Simulation summary

We ran r2SCAN on ScWGe2 (I4/mmm, No. 139) and found that its maximum on-site magnetic moment is 0.38 μ_B, its μ_0M is 0.00 T, its spin polarization ratio at the Fermi energy (absolute value) is 0.00 % and its FM stabilisation energy against the most favourable competing order is -6 meV per magnetic atom.
Experiment gives NaFeAs (P4/nmm) an ordered moment of 0.1 μB (for Fe, roughly, in the orthorhombic phase that forms on cooling). When NaFeAs (P4/nmm, No. 129) is calculated with r2SCAN, the maximum on-site magnetic moment is 2.96 μ_B, the μ_0M is 0.00 T and the FM stabilisation energy against the most favourable competing order is -271.9 meV per magnetic atom.
We ran r2SCAN on Cu2Mn3Te4 (Pna21, No. 33) and found that its maximum on-site magnetic moment is 4.40 μ_B, its μ_0M is 0.00 T and its FM stabilisation energy against the most favourable competing order is -130.7 meV per magnetic atom.
When SrTmCuFeO5 (P4mm, No. 99) is calculated with r2SCAN+U (remark: 4f moments left out), the maximum on-site magnetic moment is 3.72 μ_B, the μ_0M is 0.00 T and the FM stabilisation energy against the most favourable competing order is -128 meV per magnetic atom.